Calculated properties

With HISS, we obtain for monoclinic RuLu2LiO6 in P21/c (under uniaxial strain of -2.4% in the [010] direction, other dimensions fixed) a calculated band gap of 3.2 eV.
With r²SCAN, we obtain for monoclinic Pb2O3 in P21/c (under 12 GPa) a calculated band gap of 1.4 eV.
Calculations on monoclinic AlNaSe2 in C2 with r²SCANh yield a calculated band gap of 3.8 eV.
Calculations on orthorhombic AlGaB2N4 in Amm2 ((001) biaxial strain, ε∥ = +1.6%, ε⊥ = 0) with mBJ yield a calculated band gap of 4.4 eV.
Calculations on monoclinic Ga3LuSiGe3O14 in C2/m with WC yield a calculated band gap of 1.3 eV.
With optB88-vdW, we obtain for rhombohedral perovskite AlBiO3 ((11-20) biaxial strain, ε∥ = +2.4%, ε⊥ = 0) a calculated band gap of 2.6 eV.
Calculations on rhombohedral Sn4PdCo2 in R-3m ((0001) in-plane biaxial strain of +0.75%) with HSE03 yield a calculated band gap of 0.0 eV.
Calculations on trigonal HfNa2As2 in P-3m1 with r²SCAN yield a calculated band gap of 0.3 eV.
Calculations on tetragonal ordered Mg0.5Zn0.5Cu in P4/mmm with r²SCAN yield a calculated band gap of 0.0 eV.
With HSE06, we obtain for chalcopyrite AgAlSe2 in I-42d (at 2 GPa) a calculated band gap of 2.4 eV. Experiment gives AgAlSe2 (I-42d) at ambient pressure a band gap of 2.55 eV.
With HSE06, we obtain for tetragonal AlFeGe in P4/nmm (under +2.25% shear between [110] and [001]) a calculated band gap of 0.0 eV.
Calculations on trigonal BiTlMgCl6 in P312 with HSE06 yield a calculated band gap of 4.6 eV.
With AM05, we obtain for tetragonal Cu2AgMg3 in P4/mmm a calculated band gap of 0.0 eV.
Calculations on Pt2P3N in P21 with r²SCAN0 yield a calculated band gap of 1.5 eV.
With HSE06, we obtain for CsAg2RhF6 in R-3 (+1.6% uniaxial strain along [11-20], other dimensions held) a calculated band gap of 3.9 eV.
With HSE12s+SOC, we obtain for orthorhombic W2HfC2 in Immm a calculated band gap of 0.0 eV.
With HSEsol, we obtain for tetragonal ordered Sc0.75In0.25N in P4/mmm a calculated band gap of 1.3 eV.
Calculations on rhombohedral Ga5N2Sb3 in R3m with HISS yield a calculated band gap of 0.0 eV.
With GW (G₀W₀@HSE06), we obtain for cubic AlLaO3 in Pm-3m a calculated band gap of 5.2 eV. As measured, AlLaO3 (phase not stated) has a band gap of 5.8 eV.
Calculations on trigonal Au2HfSc2 in P-3m1 with HSEsol yield a calculated band gap of 0.0 eV.
Calculations on kesterite SnZnAg2Te4 with r²SCAN yield a calculated band gap of 0.4 eV.
With SCAN, we obtain for tetragonal ordered Cd0.25Zn0.75Se in P-4m2 a calculated band gap of 1.4 eV. Experiment gives Cd0.25Zn0.75Se (alloy, F-43m) a band gap of 2.46 eV (film, 15 K, photoluminescence).
Calculations on monoclinic TiSrF5 in C2/c with r²SCANh yield a calculated band gap of 2.4 eV.
Calculations on Be2Mg2SeTe3 in P-4m2 (on the lattice of Be2Mg2STe3) with DD-RSH-CAM yield a calculated band gap of 3.1 eV.
Calculations on tetragonal AuCs5O2Se in P4/mmm with evGW0@PBEsol yield a calculated band gap of 2.5 eV.
Calculations on rock-salt SrO in Fm-3m (under uniaxial strain of +1% in the [110] direction, other dimensions fixed) with DD-PBE0 yield a calculated band gap of 5.5 eV. In experiments on unstrained SrO (NaCl type, Fm-3m), the band gap is 6.0 eV (approximate).
With HSE06, we obtain for orthorhombic ordered Cd0.25Zn0.75S in Amm2 ((001) biaxial strain, ε∥ = +1.6%, ε⊥ = 0) a calculated band gap of 2.7 eV. In experiments on Cd0.25Zn0.75S (alloy, P63mc), the band gap is 3.2 eV (film, optical absorption).
Calculations on orthorhombic AlZrHf2C4 in Pmmm with vdW-DF-C09 yield a calculated band gap of 0.0 eV.
With HISS, we obtain for triclinic BaBO3 in P1 a calculated band gap of 6.1 eV.
Calculations on orthorhombic Sn2OFBr in Cmme (under +5.4% shear between [010] and [001]) with rVV10 yield a calculated band gap of 1.6 eV.
With GGA-PBEsol, we obtain for triclinic In2MgSe2S2 in P1 a calculated band gap of 1.5 eV.
With HSEsol, we obtain for monoclinic Co2La2Ca in P2/m a calculated band gap of 0.0 eV.